First-principles data

Formula; Symmetry; System; Theory; Remark; Result; experiment
LaZrPd₂; P4/mmm, No. 123; (110) face, slab thickness = 4.7 Å; TM; doubtful: it includes the strain energy of another functional's geometry; γ_surf 1.24 J m-2; -
SrSeO3; Pnma; -; GGA-PBEsol; -; mean atomic volume 15.0 A^3/atom; SrSeO3 (P21/m): volume 15.29 Å³/atom (295 K, diffraction)
TiMo₃; -; slab cut parallel to the (010) plane, roughly 9 Å in thickness, a {110} face of the cubic parent, outermost titanium substituted with niobium; HSE12s+SOC; -; theoretical bandgap 0.00 eV; -
Nb₂Mo₂S₇Se; P3m1, No. 156; Br-on-S substitution (BrS) (site 1 of 7), 1/21 substitution; LDA; doubtful: it includes the strain energy of another functional's geometry; energy of substitution -0.46 eV; -
LaRu₂GeP; I4mm, No. 107; (100) face, slab thickness = 4.1 Å; HSE; -; work function Φ 4.13 eV; -
Pb₂Sn₂S₃Se; P4mm, No. 99; (110) face, slab thickness = 14.7 Å; LDA; -; ionization energy 4.45 eV; -
InGaB₂As₄; P1, No. 1; -; GGA-PBEsol; doubtful: it relaxed to a cell whose proportions differ from the given one's by over 8%; compression modulus 89 GPa; -
ZnInGa; C2/m, No. 12; (001) face, slab thickness = 6.0 Å; HSE03+SOC; doubtful: it includes the strain energy of another functional's geometry; γ_surf 0.67 J m-2; -
Nb₅W₂Mo₅; C2/m, No. 12; vanadium-on-Nb substitution (next to 6 Mo, 6 Nb and 2 W), 1/15 substitution; rev-vdW-DF2; -; DOS within ~0.4 eV of E_F 0.620 states/eV per atom; -
FePt₂Au; R3̄m, No. 166; (112̄0) face, slab thickness = 4.1 Å; HSE12s; -; theoretical bandgap 0.00 eV; -
Rh₄NiZn; C2/m, No. 12; (100) face, slab thickness = 13.0 Å; r²SCAN; -; work function Φ 5.00 eV; -
V₄Co₃Pd₃; Pm, No. 6; -; GGA-PBEsol; -; magnetization M 0.11 μB/atom; -